Compound; Space group; Theory; Average volume per atom [Å^3/atom]; experiment
hexagonal intermetallic KAu2; P6/mmm; r²SCAN+rVV10; 27; KAu2 (P63/mmc): volume 22.34 Å³/atom (diffraction)
tetragonal NiSnGe2As4; I-42m; HSE06+D3; 22; -
tetragonal BaCa8La2Y2Hf16Cu6Te13; P4/mmm; DFT (r2SCAN); 26; -
trigonal Li2MgHf2N4 (lithium magnesium hafnium nitride); P3m1; DFT (r2SCAN); 11; -
NaMo3Se3; P63/m; r²SCAN+rVV10; 21; -
orthorhombic BaLaFeTiO6; Pma2; hybrid DFT (HSE06); 12; -
SrSc2O4; Cmcm; DFT (r2SCAN); 13; -
monoclinic K2Ti2O5 (potassium titanium oxide); C2/m; DFT (r2SCAN); 16; -
orthorhombic Rb2Zn2ThSeS4; Cmcm; DFT (r2SCAN); 28; -
rhombohedral Pd33Se4 (palladium selenide); R3; r²SCAN+rVV10; 15; -
Hf4GaSn2N2; P63/mmc; DFT (r2SCAN); 18; -
Nb4WCN4; Amm2; DFT (r2SCAN); 11; -
monoclinic RbSc13Ti6S32 (rubidium scandium titanium sulfide); P2/m; r²SCAN+rVV10; 24; -
SrMg2P2; P-3m1; hybrid DFT (HSE06); 23; -
tetragonal LiAc2CuO2Se2; P-4m2; DFT (r2SCAN); 20; -
trigonal MnCoSb2 (manganese cobalt antimonide); P-3m1; DFT (r2SCAN); 19; -